DFT results

We ran DFT (r2SCAN) on Sc4ZnGa in P-6m2 and found that its net moment is 0.00 μB/atom.
We ran r²SCAN+rVV10 on Fe3GaS6 in P1 and found that its largest atomic moment is 3.48 μB, its magnetisation is 0.00 T and its lead of parallel spins over the best other order is -425 meV per magnetic atom.
When LiMnVO4 in Cmcm is calculated with r²SCAN+U, the volume is 11.3 Å³/atom. In experiments on it, the volume is 11.45 Å³/atom (297 K, diffraction).
When Mo2O3 in Fddd is calculated with r²SCAN+U, the energy of formation is -1.82 eV/atom.
When Na2BaGeO4 in I-42m is calculated with DFT (r2SCAN), the density is 4.49 g/cm³, the energy above competing phases is 12 meV/atom and the cohesive energy is 4.66 eV/atom.
We ran DFT (r2SCAN) on Na3Ru4Ge4 in I-43m and found that its density is 5.96 g/cm³, its energy above competing phases is 49 meV/atom, its cohesive energy is 4.14 eV/atom and its states at Fermi level is 0.73 per eV per atom.
We ran r²SCAN+rVV10 on La2NiSb in Pnma and found that its volume is 27.6 Å³/atom.
We ran DFT-PBE on ReB in P-6m2 and found that its density is 15.30 g/cm³, its cohesive energy is 7.34 eV/atom and its states at Fermi level is 0.28 per eV per atom.
We ran r²SCAN with spin-orbit coupling on ordered ZrI1.5Br0.5 in Cm and found that its band gap with spin-orbit coupling in r2SCAN is 0.27 eV.
We ran hybrid DFT (HSE06) on TlAgS2 in Pna21 and found that its computed band gap is 0.48 eV. In the lab, TlAgS2 (phase not stated) shows a band gap of 1.1 eV.
We ran hybrid DFT (HSE06) on double perovskite Sr2CoIrO6 in C2/m and found that its band gap by HSE06 is 0.00 eV.
When KNiCrF6 in P2/m is calculated with r²SCAN+U+rVV10, the density is 3.67 g/cm³ and the energy above competing phases is 33 meV/atom.
We ran DFT-PBE on VOsB8 in P21212 and found that its net moment is 0.00 μB/atom.
We ran DFT (r2SCAN) on Ca2FePdO4 in I4/mmm and found that its volume is 12.3 Å³/atom.
We ran r²SCAN+U on Na2FeO3 in C2 and found that its energy of formation is -1.63 eV/atom.
We ran hybrid DFT (HSE06) on Tl2PbZrSe4 in C2/c and found that its computed band gap is 1.08 eV.